Calculated properties

1. BaCu2O2 (barium copper oxide) (space group I4_1/amd): MACE-MPA-0 (machine-learned potential) cell volume per atom 17 Å^3/atom; vs observed: volume 16.48 Å³/atom (diffraction)